First-principles data

[r²SCAN] Cu3Pb (I4/mmm): density = 10.91 g/cm³, mean distance to the nearest neighbour = 2.758 Å, lattice constant a = 3.984 Å, lattice constant c = 7.628 Å, shortest distance from Pb to another atom = 2.758 Å
[r²SCAN] monoclinic gallium aluminum arsenide Ga2AlAs3 (#8): density = 4.749 g/cm³, mean distance to the nearest neighbour = 2.454 Å, lattice constant a = 17.45 Å, lattice constant b = 4.014 Å, lattice constant c = 8.026 Å, β of the conventional cell = 103.3 °
[r²SCAN] rhombohedral Au2NiSn intermetallic (#160): density = 12.91 g/cm³, mean distance to the nearest neighbour = 2.574 Å, lattice constant a = 4.296 Å, lattice constant c = 13.79 Å, mean distance from the Ni site to its 7 nearest neighbours = 2.605 Å
[r²SCAN] monoclinic Mg2AgAu3Hg10 intermetallic (#8): density = 12.42 g/cm³, mean distance to the nearest neighbour = 2.834 Å, lattice constant a = 10.36 Å, lattice constant b = 9.614 Å, lattice constant c = 7.497 Å, β of the conventional cell = 99.53 °
[r2SCAN+D3(BJ)] PbH3BCl5NSi (P21/m): density = 2.851 g/cm³, mean distance to the nearest neighbour = 1.760 Å, lattice constant a = 7.738 Å, lattice constant b = 6.990 Å, lattice constant c = 9.488 Å, β of the conventional cell = 91.35 °
[r²SCAN] Li2ZrF6 (P-31m): density = 3.692 g/cm³, mean distance to the nearest neighbour = 2.007 Å, lattice constant a = 4.951 Å, lattice constant c = 4.641 Å, mean distance from the Zr site to its 6 nearest neighbours = 2.024 Å [expt.: a = 4.98, c = 4.66 Å (diffraction)]
[r²SCAN] rhombohedral GeC (#160): density = 5.890 g/cm³, mean distance to the nearest neighbour = 1.978 Å, lattice constant a = 3.229 Å, lattice constant c = 63.41 Å, mean distance from the Ge site to its 4 nearest neighbours = 1.979 Å
[r²SCAN] monoclinic Cd8S6TeSe (#6): density = 4.998 g/cm³, mean distance to the nearest neighbour = 2.571 Å, lattice constant a = 6.914 Å, lattice constant b = 8.490 Å, lattice constant c = 7.349 Å, β of the conventional cell = 90.04 °
[GGA-PBEsol] FePt2Cd (P4/mmm): density = 15.39 g/cm³, mean distance to the nearest neighbour = 2.667 Å, lattice constant a = 2.831 Å, lattice constant c = 7.517 Å, mean distance from the Cd site to its 12 nearest neighbours = 2.867 Å
[GGA-PBEsol] Cr2TiVN4 (Cm): density = 6.218 g/cm³, mean distance to the nearest neighbour = 2.013 Å, lattice constant a = 18.96 Å, lattice constant b = 2.927 Å, lattice constant c = 5.004 Å, β of the conventional cell = 95.36 °
[HSE] Rb2Ga2As2O (C2/m): density = 4.561 g/cm³, mean distance to the nearest neighbour = 2.401 Å, lattice constant a = 12.18 Å, lattice constant b = 4.059 Å, lattice constant c = 8.121 Å, β of the conventional cell = 120.3 °
[r²SCAN] trigonal vanadium nickel silicide VNi4Si5 (#156): density = 5.442 g/cm³, mean distance to the nearest neighbour = 2.303 Å, lattice constant a = 3.695 Å, lattice constant c = 11.00 Å, mean distance from the Ni site to its 8 nearest neighbours = 2.357 Å
[r²SCAN] rhombohedral Ga7P4As3 (#160): density = 4.664 g/cm³, mean distance to the nearest neighbour = 2.384 Å, lattice constant a = 3.918 Å, lattice constant c = 67.21 Å, mean distance from the Ga site to its 4 nearest neighbours = 2.400 Å
[GGA-PBEsol] FeCoB2 (Imma): density = 7.366 g/cm³, mean distance to the nearest neighbour = 1.946 Å, lattice constant a = 2.880 Å, lattice constant b = 2.933 Å, lattice constant c = 14.56 Å, mean distance from the Co site to its 7 nearest neighbours = 2.104 Å
[r²SCAN] tetragonal calcium tantalum oxide Ca2TaO4 (#139): density = 5.731 g/cm³, mean distance to the nearest neighbour = 2.058 Å, lattice constant a = 3.973 Å, lattice constant c = 11.93 Å, mean distance from the Ca site to its 9 nearest neighbours = 2.674 Å
[r²SCAN] tetragonal RhCu5 intermetallic (#123): density = 9.735 g/cm³, mean distance to the nearest neighbour = 2.529 Å, lattice constant a = 2.599 Å, lattice constant c = 10.62 Å, shortest distance from Rh to another atom = 2.599 Å